Q: What does DFT (r2SCAN) give for ScMnZn4 (F-43m)?
A: The nearest neighbours (Zn–Zn) is 2.53 Å, the nearest neighbours (Mn–Zn) is 2.97 Å and the nearest neighbours (Sc–Zn) is 2.97 Å.

Task: estimate the r2SCAN+rVV10 result for BaTeO3 (P21/c).
Answer: electrons per atom (filled shells, O 2p) 5.1 and band centre from the valence band top (filled shells, O 2p) -1.96 eV

Q: What does DFT (r2SCAN) give for Ca2Cu4ZnGe3 (P-4m2)?
A: The colour CIELAB (L*) is 81, the colour CIELAB (a*) is 0.00, the colour CIELAB (b*) is 9 and the colour CIELAB (C*) is 9.

Task: estimate the DFT (r2SCAN) result for La2MgPdO6 (P21/c).
Answer: bulk over shear modulus 2.01, longitudinal sound speed 6.12 km/s, transverse sound speed 3.35 km/s, mean sound speed 3.73 km/s, Debye temperature 481 K and minimum lattice thermal conductivity 1.3 W/(m K)

Q: What does DFT (r2SCAN) give for TiCuGa2 (P4/mmm)?
A: The unscreened plasma energy of free electrons is 4.78 eV, the least unscreened plasma energy over polarisations is 4.51 eV, the lowest plasmon is 15.85 eV, the sunlight absorbed by an opaque piece is 48 %, the daylight through a 10 nm film is 23 % and the width of hyperbolic range is 0.00 eV.

Q: What does DFT (r2SCAN) give for Rb3TaF7 (Cm)?
A: The energy above hull is 86 meV/atom, the cohesive energy is 4.67 eV/atom, the density is 4.42 g/cm³ and the formation energy with spin-orbit coupling is -3.177 eV/atom.

Q: What does hybrid DFT (HSE06) give for Ag2PbRuCl8 (P-1)?
A: The computed least direct gap is 0.90 eV.

Q: What does DFT (r2SCAN) give for Ba2Pd5Pt5 (Pmmm)?
A: The volume is 19.2 Å³ per atom.

Task: estimate the DFT (r2SCAN) result for Cs2PtH4 (P4_2/mnm).
Answer: nearest neighbours (Pt–H) 1.65 Å and nearest neighbours (Cs–H) 3.15 Å

Q: What does DFT (r2SCAN) give for Mg3BN3 (P6_3/m)?
A: The mean electron mass is 0.34 electron masses.

Task: estimate the DFT (r2SCAN) result for Ti3TaIr2 (P4/mmm).
Answer: mean interband ε2 from 800 to 2500 nm 45

Task: estimate the r2SCAN+rVV10 result for C16H15 (P-1).
Answer: elastic constant (C11) 16.9 GPa, elastic constant (C12) 10.4 GPa, elastic constant (C13) 8.2 GPa, elastic constant (C22) 15.3 GPa, elastic constant (C23) 8.0 GPa and elastic constant (C33) 19.2 GPa

Task: estimate the DFT (r2SCAN) result for SrAg2GaSn (I4mm).
Answer: plasma frequency 5.40 eV, rms Fermi velocity 8.05 ×10⁵ m/s, resistivity times mean free path 14.7 ×10⁻¹⁶ Ω m², lowest plasma frequency 4.85 eV, highest plasma frequency 6.36 eV and resistivity times mean free path along best axis 12.1 ×10⁻¹⁶ Ω m²

Task: estimate the hybrid DFT (HSE06) result for Rb5SiO4(OH) (C2/m).
Answer: computed band gap 4.29 eV

Task: estimate the r2SCAN+rVV10 result for Rb3InP2 (P-1).
Answer: mean Bader basin volume (Rb) 31.0 Å³, mean Bader basin volume (In) 25.0 Å³ and mean Bader basin volume (P) 43.5 Å³

Q: What does r2SCAN+U give for MnZr4(PO4)6 (R-3)?
A: The volume is 14.2 Å³ per atom.

Task: estimate the DFT (r2SCAN) result for CaPt2Sn4 (Pnma).
Answer: states at Fermi level with spin-orbit coupling 0.42 per eV per atom

Task: estimate the DFT (r2SCAN) result for Cr2N (Pbcn).
Answer: bulk modulus 157 GPa
In the lab, Cr2N (P-31m) shows a bulk modulus of 275 GPa (powder, synchrotron X-ray diffraction in a diamond anvil cell).

Task: estimate the DFT (r2SCAN) result for Sc2MgHf2 (P-3m1).
Answer: plasma frequency 2.51 eV, rms Fermi velocity 3.05 ×10⁵ m/s, resistivity times mean free path 24.5 ×10⁻¹⁶ Ω m², lowest plasma frequency 0.68 eV, highest plasma frequency 3.04 eV and resistivity times mean free path along best axis 16.9 ×10⁻¹⁶ Ω m²

Q: What does r2SCAN+U shifted to the HSE06 gap give for Ba2YMoO6 (I4/mmm)?
A: The refractive index at 589 nm (across c) is 2.25 and the refractive index at 589 nm (along c) is 2.31.

Task: estimate the DFT (r2SCAN) result for ordered Ba0.5Sr1.5Zn (C2/m).
Answer: mean Bader basin volume (Ba) 42.2 Å³, mean Bader basin volume (Sr) 41.8 Å³ and mean Bader basin volume (Zn) 44.1 Å³

Q: What does DFT (r2SCAN) give for Li6CaCeO6 (P-31c)?
A: The nearest neighbours (Li–O) is 1.94 Å, the nearest neighbours (Ce–O) is 2.27 Å and the nearest neighbours (Ca–O) is 2.36 Å.

Q: What does DFT (r2SCAN) give for RuRhAl2 (Fm-3m)?
A: The interband ε2 (0.5 eV) is 28, the interband ε2 (0.75 eV) is 11, the interband ε2 (1 eV) is 5.4, the interband ε2 (1.25 eV) is 4.2, the interband ε2 (1.5 eV) is 5.0 and the interband ε2 (2 eV) is 9.0.

Q: What does DFT (r2SCAN) give for Mg6AuBi2 (P-62m)?
A: The elastic constant (C11) is 81.1 GPa, the elastic constant (C12) is 34.5 GPa, the elastic constant (C13) is 33.3 GPa, the elastic constant (C33) is 73.8 GPa and the elastic constant (C44) is 17.3 GPa.

Q: What does DFT (r2SCAN) give for ErNi10Si2 (P4/nmm)?
A: The electrons per atom (filled shells, Er 5d) is 2.4, the band centre from the Fermi level (filled shells, Er 5d) is -3.07 eV, the electrons per atom (filled shells, Ni 3d) is 8.9, the band centre from the Fermi level (filled shells, Ni 3d) is -1.96 eV, the electrons per atom (filled shells, Si 3p) is 3.1 and the band centre from the Fermi level (filled shells, Si 3p) is -4.84 eV.

Task: estimate the DFT (r2SCAN) result for YMgNi10 (Pmmm).
Answer: field gradient Vzz (Y) 6.35 ×10²¹ V/m², field gradient's asymmetry (Y) 0.12, field gradient Vzz (Mg) 1.75 ×10²¹ V/m², field gradient's asymmetry (Mg) 0.06, quadrupole coupling size (Mg) 8.42 MHz and highest NQR line (Mg) 2.52 MHz

Q: What does DFT (r2SCAN) give for LaMgIr4 (F-43m)?
A: The permittivity at 633 nm (ε1) is -11 and the permittivity at 633 nm (ε2) is 32.

Q: What does DFT (r2SCAN) give for Zr5Zn3 (P4/mmm)?
A: The interband ε2 (3 eV) is 16 and the interband ε2 (5 eV) is 7.4.

Q: What does DFT (r2SCAN) give for NH4LiSO4 (Pna21)?
A: The field gradient Vzz (Li) is 0.056 ×10²¹ V/m², the field gradient's asymmetry (Li) is 0.36, the quadrupole coupling size (Li) is 0.054 MHz, the highest NQR line (Li) is 0.028 MHz, the field gradient Vzz (N) is -0.76 ×10²¹ V/m² and the field gradient's asymmetry (N) is 0.99.

Q: What does r2SCAN+rVV10 give for the 99Ru Mössbauer spectrum of Rb3RuCl7 (P4/mbm)?
A: The isomer shift against Ru metal (Ru) is -0.37 mm/s, the quadrupole coupling (Ru) is 1.73 mm/s, the field gradient Vzz (Ru) is 22.3 ×10²¹ V/m² and the field gradient's asymmetry (Ru) is 0.04.

Q: What does DFT (r2SCAN) give for V2RhIr (Cmmm)?
A: The sizes of spin moments (with spin-orbit coupling, V) is 0.68 μB.

Q: What does DFT (r2SCAN) give for Na2Sn(CO3)(SO4) (P2_1/m)?
A: The electrons per atom (filled shells, S 3p) is 1.2, the band centre from the valence band top (filled shells, S 3p) is -7.30 eV, the electrons per atom (filled shells, O 2p) is 4.9 and the band centre from the valence band top (filled shells, O 2p) is -3.94 eV.